{"formula": "Mg₈O₇N", "sg": "I4/mmm", "case": "far pair", "xc": "SCAN", "total spin moment per cell [Bohr magnetons]": 2, "largest on-site spin moment [Bohr magnetons]": 0.533}
{"formula": "HgGaAlO₄", "sg": "R3m", "case": "(11-20) face, 6.3 Å film", "xc": "PBEsol", "VBM depth below vacuum [eV]": 6.5}
{"formula": "RhCu", "sg": "P-6m2", "case": "(11-20) face, 4.0 Å film", "xc": "PBE", "mean NN distance [Å]": 2.485, "height difference between the highest and lowest nuclei in the film [Å]": 2.470, "minimum distance between any two atoms [Å]": 2.432}
{"formula": "hafnium nitride (HfN)", "sg": "P6₃/mmc", "case": "(10-10) face, 10.9 Å film", "xc": "PBE", "density of states within about 0.2 eV of the Fermi energy [states/eV per atom]": 0.383}
{"formula": "wurtzite magnesium telluride", "case": "neutral missing tellurium atom, 36-atom cell, Te-rich", "xc": "PBE", "E_f [eV]": 3.6}
{"formula": "WC-type tantalum arsenide", "case": "neutral boron interstitial, 36-atom cell, As-rich", "xc": "PBE", "remark": "doubtful: it includes the strain energy of another functional's geometry", "E_f [eV]": 2.3}
{"formula": "indium monosulfide (InS)", "sg": "P6₃/mmc", "case": "2D sheet, 1 layer", "xc": "PBEsol", "hole effective mass m_h* harmonically averaged over directions [m₀]": 5.080}
{"formula": "HfO2", "sg": "P21212", "measured": "HfO2 (phase not stated): smallest direct gap = 5.9 eV", "xc": "HSEsol", "computed minimum direct energy gap [eV]": 5.312}
{"formula": "Mg₂HgZn₃O₆", "sg": "C2", "xc": "MACE-MPA-0+D3(BJ) (machine-learned potential)", "atomic volume [Å3/atom]": 13}
{"formula": "Na₄OBr₂", "sg": "I4/mmm", "case": "(001) face, 21.8 Å film", "xc": "LDA", "computed bandgap energy [eV]": 2.1}
{"formula": "SnSiO4", "sg": "P2", "case": "neutral O vacancy (site 1 of 6), 36-atom cell, from the pure elements", "xc": "PBEsol", "E_f [eV]": 3.9}
{"formula": "rock-salt PbTe", "sg": "Fm-3m", "case": "Bi substituting for Pb, 1 in 16", "xc": "PBE", "a-axis lattice constant [Å]": 6.558, "⟨d_NN⟩ (dopant site, 6-fold coordination) [Å]": 3.236, "ΔV_atom/V_atom [%]": -0.179}
{"formula": "HfTi2VO8", "sg": "P-1", "xc": "PBEsol", "remark": "doubtful", "density of states within about 0.4 eV of the Fermi energy [states/eV per atom]": 0.281, "spin polarization P close to the Fermi level [%]": 92.61}
{"formula": "TiSn₂S₆", "sg": "C2/m", "case": "2D sheet, 2 layers", "xc": "PBEsol", "electron affinity (EA) [eV]": 5.9}
{"formula": "B20 NiSi", "sg": "P213", "case": "(001) surface, 6.8 Å film", "xc": "PBE", "mean NN distance [Å]": 2.325, "height difference between the highest and lowest nuclei in the film [Å]": 5.359, "minimum distance between any two atoms [Å]": 2.294}
{"formula": "Si₃Ge₃N₈", "sg": "Pm", "case": "germanium-site bismuth (site 2 of 3), 1 in 6", "xc": "PW91", "computed width of the largest electronic gap close to E_F [eV]": 1.262, "computed HOMO-LUMO energy gap ΔE_HL [eV]": 0.000}
{"formula": "Ni2GaAs", "sg": "Pmc21", "xc": "MACE-MPA-0 (machine-learned potential)", "ΔH_f [eV atom⁻¹]": -0.3}
{"formula": "Pt2Ge", "sg": "P31m", "case": "Ga substituting for Ge (site 2 of 2), 1 in 9", "xc": "PET-OMat-S (machine-learned potential)", "substitutional energy [eV]": -0.5}
{"formula": "ZrO2", "sg": "Pca21", "case": "neutral H interstitial, 24-atom cell", "xc": "PBEsol", "maximum host-atom displacement [Å]": 0.142}
{"formula": "MnFeP₂", "sg": "Pmn2₁", "case": "(010) face, 10.4 Å film", "xc": "PBEsol", "workfunction [eV]": 4.9}
{"formula": "InGaAl2N4", "sg": "Cm", "case": "(010) surface, 6.5 Å film", "xc": "LDA", "VBM depth below vacuum [eV]": 5.9}
{"formula": "HfZrO4", "case": "(010) film, about 10 Å thick (on the ordered crystal's own axes), with S for the outermost O", "xc": "r2SCAN", "VBM depth below vacuum [eV]": 7.3}
{"formula": "WMoSe4", "sg": "Pmmn", "case": "sheet, 1 layer", "xc": "PBE+D3(BJ)", "VBM depth below vacuum [eV]": 5.2}
{"formula": "LiBiO3", "sg": "R-3c", "case": "(11-20) surface, 5.5 Å film", "xc": "LDA", "remark": "doubtful: it includes the strain energy of another functional's geometry", "E_surf [J/m2]": 1.2}
{"formula": "zinc-blende boron phosphide", "case": "(110) face, 14.4 Å film", "xc": "PBE+D3(BJ)", "electron affinity (EA) [eV]": 5.1}
{"formula": "CuZr2", "sg": "I4/mmm", "measured": "volume = 19.33 Å³/atom (diffraction)", "xc": "EAM (force field)", "atomic volume [Å3/atom]": 20}
{"formula": "B27 titanium monosilicide", "case": "(100) face, 9.7 Å film", "xc": "PBEsol", "workfunction [eV]": 3.0}
{"formula": "WMo₂", "sg": "P-3m1", "xc": "PBEsol", "a-axis lattice constant [Å]": 4.439, "cell length c [Å]": 2.718, "D_calc [g/cm^3]": 13.45, "mean NN distance [Å]": 2.716, "minimum distance between any two atoms [Å]": 2.716}
{"formula": "SnSi₅C₆", "sg": "P3m1", "case": "neutral hydrogen interstitial, 36-atom cell, from the pure elements", "xc": "PBEsol", "remark": "doubtful: it includes the strain energy of another functional's geometry", "E_f [eV]": 2.0}
{"formula": "La₄BiSb", "sg": "I4mm", "xc": "SevenNet-0 (machine-learned potential)", "C44 [GPa]": 14.01, "isotropic Poisson ratio (VRH)": 0.371, "isotropic aggregate V_P [km s⁻¹]": 3.142, "transverse sound velocity v_t of the polycrystalline aggregate [km s⁻¹]": 1.421, "Θ_D (elastic) [K]": 147.7}
{"formula": "InScO₃", "sg": "C2/m", "xc": "PBEsol", "minimum distance between any two atoms [Å]": 1.988}
{"formula": "Al4As3Sb", "sg": "R3m", "xc": "HSE06", "computed minimum direct energy gap [eV]": 1.380}